We ran vdW-DF-cx on cubic AuAgZn2 (space group Fm-3m) and found that its volume is 15 Å³ per atom. As measured, it has a volume of 15.60 Å³/atom (diffraction).

We ran DFT (PBE) on monoclinic W3GeSi5 (space group Cm) (+1.5% shear strain between [001] and [010]) (remark: doubtful) and found that its density of states within about 0.2 eV of the Fermi level is 0.116 states/eV per atom.

When rhombohedral TiTaC2 (space group R-3m) (+2% uniaxial strain along [0001]) is calculated with rSCAN, the density of states within about 0.2 eV of the Fermi level is 0.285 states/eV per atom and the mean Fermi velocity is 7.178 10⁵ m/s.

When cubic ordered In0.75Ga0.25As (space group P-43m) is calculated with DFT (PBE) (remark: doubtful), the Vickers hardness (empirical estimate) is 3.176 GPa, the longitudinal speed of sound in a polycrystal is 3.875 km/s, the transverse speed of sound in a polycrystal is 1.998 km/s and the elastic Debye temperature is 219.0 K.